When rhombohedral In3Ga3PAs5 [R3, rhombohedral] (uniaxial strain ε = -1% along [0001]) is calculated with HSE, the computed band gap Eg is 0.55 eV. Experiment gives Cs2TeCl6 (Fm-3m) an optical gap of 2.51 eV (powder, optical absorption edge). When vacancy-ordered double perovskite Cs2TeCl6 [Fm-3m] is calculated with HSE06@PBE, the computed band gap Eg is 3.41 eV. When orthorhombic Ti2Zn3Al3 [Pmmm, orthorhombic] is calculated with mBEEF, the computed band gap Eg is 0.00 eV. When cubic ScHfCoNi [F-43m, cubic] is calculated with optB86b-vdW, the computed band gap Eg is 0.00 eV.